compound; symmetry; theory; volume per atom [A^3/atom]; measured
BaLuO₆RbTe; No. 216; r2SCAN meta-GGA; 14.3; -
Cs₂GeSi; No. 15; r2SCAN meta-GGA; 40.3; -
Al₂C₂MoV₃; No. 194; r2SCAN meta-GGA; 12.2; -
C₈Co₂CuTi₈; No. 129; r2SCAN meta-GGA; 10.4; -
O₉S₃Sr; No. 5; HSE06 hybrid DFT; 17.9; -
GdN₄NbSi; No. 63; r2SCAN meta-GGA; 11.0; -
TeO3; Fd-3m; r2SCAN meta-GGA; 15.6; TeO3 (R-3c): volume 11.35 Å³/atom (diffraction)
Cr₄H₁₀Mn₅Tc; No. 123; r2SCAN meta-GGA; 7.3; -
C₄Co₄Cu; No. 160; r2SCAN meta-GGA; 10.5; -
F₆HfV; No. 148; r2SCAN meta-GGA; 16.2; F6HfV (Fm-3m): volume 16.25 Å³/atom (diffraction)
V14Fe3B2; Cmmm; r2SCAN meta-GGA; 12.2; -
AlNb₃O₆; No. 148; r2SCAN meta-GGA; 12.6; -
Ti4MoC2N3; P63/mmc; r2SCAN meta-GGA; 9.7; -
InSbSn; No. 119; r2SCAN+rVV10; 35.2; -
F₇Sr₂Y; No. 79; r2SCAN meta-GGA; 13.9; -
Al₂MoTe₄; No. 148; r2SCAN+rVV10; 31.3; -